First-principles data

niobium nitride (Nb₄N₃) in I4/mmm was studied in PBEsol on rescaled r²SCAN geometries, where its formation energy per atom equals -1.2 eV per atom. the Ir-Al compound IrAl in Pm3̄m was studied in r2SCAN, where its formation energy per atom equals -1.0 eV per atom. Experimentally, it has a formation enthalpy of -185 kJ/mol (by direct synthesis calorimetry).